Calculated properties

(10-13) V2CP MAX phase surface | r2SCAN+rVV10 | surface energy σ: 2.45 J/m²
YCCl in C2/m | r2SCAN+rVV10 | mass per unit volume: 3.84 g cm⁻³ | energy above the convex hull of competing phases: 17 meV/atom | atomization energy per atom: 6.00 eV atom⁻¹ | density of states at the Fermi level: 0.24 per eV per atom
LiSi2N3 in Cmc21, orthorhombic | HSE06 | theoretical Eg: 6.50 eV [experiment: band gap = 6.4 eV (powder)]
Ba2ZnSb2 in Ibam, orthorhombic | r2SCAN | magnetization M: 0.00 μ_B/atom